Simulation summary

| Compound | Space group | Case | Theory | Result | expt. |
|---|---|---|---|---|---|
| high quartz (silica) | - | +1.2% uniaxial strain parallel to [0001] | non-SCC DFTB (tight binding) | energy difference ΔE with respect to the unstrained lattice 0.577 meV per atom; axial stress under uniaxial loading (tensile positive) 1.200 GPa | - |
| CaCu4In | F-43m | - | DFT (PBEsol) | DOS within ~0.2 eV of EF 0.454 states/eV per atom | - |
| ZrTiGe2O8 | I-4 | under biaxial strain of -1.2% in the (001) plane | DFT (PBEsol) | volume 9.8 A^3/atom | - |
| Ca3SiO | Imma | - | DFT (PBEsol) | volume 20.3 A^3/atom | Ca3SiO (Pnma): volume = 20.98 Å³/atom (diffraction) |
| Au7Ag2 | P-31m | - | SevenNet-l3i5 (machine-learned potential) | minimum optical phonon frequency ω_min at the Γ point (imaginary modes negative) 36.25 cm-1 | - |
| Ba3NiRu2Ir3As6 | F222 | - | r2SCAN meta-GGA | volume 21.3 A^3/atom | - |
| Co2Sb3 | R-3c | - | DFT-LDA | DOS within ~0.2 eV of EF 0.806 states/eV per atom | - |
| CoRhAl4 | Cmmm | - | r2SCAN meta-GGA | formation energy per atom -0.60 eV per atom | - |
| FeTlAl | I4mm | - | DFT-LDA | DOS within ~0.2 eV of EF 0.722 states/eV per atom; average Fermi velocity 1.952 10⁵ m/s; largest local spin magnetic moment μ_spin 0.000 μB | - |
| corundum-type Mg4Ta2O9 | P-3c1 | -1.5% biaxial strain in the (0001) plane | DFT (PBEsol) | calculated bandgap 4.38 eV | - |
| Ta5Nb4 | Fmmm | -2.25% uniaxial strain parallel to [010] | r2SCAN meta-GGA | largest Ta–ligand distance in the first coordination shell 2.877 angstrom | - |
| PbGe3 | P-4m2 | under biaxial strain of -0.5% in the (110) plane | r2SCAN meta-GGA | calculated bandgap 0.00 eV | - |